Simulation summary

Formula  Space group  System  Functional  Result  experimental value
HfO2  P42/nmc  (100) surface, 5.4 Å film  PBEsol  calculated direct band gap 2.611 eV  bulk HfO2 (phase not stated): smallest direct gap = 5.9 eV
α-aluminum hydride(11-20) surface  -  slab thickness = 6.7 Å  HSE06@PBE  calculated direct band gap 3.652 eV  bulk AlH3 (R-3c): optical gap = 3.72 eV (powder, UV-vis diffuse reflectance absorption edge)
ilmenite-type zinc metastannate  R-3  -  PBEsol+D3(BJ)  calculated direct band gap 1.621 eV  band gap = 3.7 eV (powder, optical absorption)
WMoSi4  C2/m  neutral Si-on-W antisite, 36-atom cell, from the pure elements  PBEsol  defect formation energy 4.80 eV  -
lithium aluminate  P4/mmm  -  PBEsol  elastic stiffness coefficient c<sub>44</sub> 188.6 GPa  -
TaNbAsP  Cm  Si atom occupying a P lattice site (next to 2 Nb and 4 Ta), 25% Si-doped  PBE  unit-cell edge length a 12.04 angstrom; lattice parameter b 3.417 angstrom; unit-cell parameter c 6.864 angstrom; average distance from the impurity site to the 6 nearest atoms 2.579 angstrom; ΔV<sub>atom</sub>/V<sub>atom</sub> 0.768 %  -
cubic cadmium telluride(110) surface  F-43m  slab thickness = 13.8 Å  PBEsol+D3  surface formation energy 0.42 J m⁻²  -
AuTeI(001) surface  P2<sub>1</sub>/c  slab thickness = 7.1 Å  PBEsol  E<sub>vac</sub> − E<sub>VBM</sub> 5.90 eV  -